DFT results

When B2 WMo [Pm-3m] is calculated with AM05, the density of states within about 0.2 eV of the Fermi energy is 0.537 states/eV per atom. We ran WC on ScPt2Ga [Fm-3m] and found that its density of states within about 0.2 eV of the Fermi energy is 0.449 states/eV per atom and its average v_F is 7.008 10⁵ m/s. We ran PW91 on body-centered tetragonal In (+3% [001]/[100] shear strain) and found that its density of states within about 0.2 eV of the Fermi energy is 0.462 states/eV per atom, its average v_F is 14.22 10⁵ m/s, its E_strain is 0.429 meV atom⁻¹ and its σ_shear is 0.195 GPa. We ran WC on Hf2ZrNbN4 [I-4m2] and found that its density of states within about 0.2 eV of the Fermi energy is 0.372 states/eV per atom. When B2 MgAg [Pm-3m] (at 5 GPa) is calculated with DFT (PBEsol), the density of states within about 0.2 eV of the Fermi energy is 0.275 states/eV per atom, the average v_F is 12.98 10⁵ m/s, the direction-averaged Drude plasma frequency is 8.669 eV and the direction-averaged ρλ is 8.885 10⁻¹⁶ Ω m². We ran vdW-DF2 on C15 YAl2 and found that its density of states within about 0.2 eV of the Fermi energy is 0.586 states/eV per atom. When C54 TiSi2 is calculated with DFT (PBEsol), the density of states within about 0.2 eV of the Fermi energy is 0.363 states/eV per atom, the direction-averaged Drude plasma frequency is 5.140 eV and the direction-averaged ρλ is 12.24 10⁻¹⁶ Ω m². When TiSi2 (Fddd) is measured, the plasma energy is 4.2 eV (Drude fit to optical constants). When beta-tin Si [I41/amd] is calculated with DFT-LDA, the density of states within about 0.2 eV of the Fermi energy is 0.352 states/eV per atom, the average v_F is 12.68 10⁵ m/s and the total energy per atom referenced to the hexagonal diamond (lonsdaleite) phase is 204.3 meV atom⁻¹.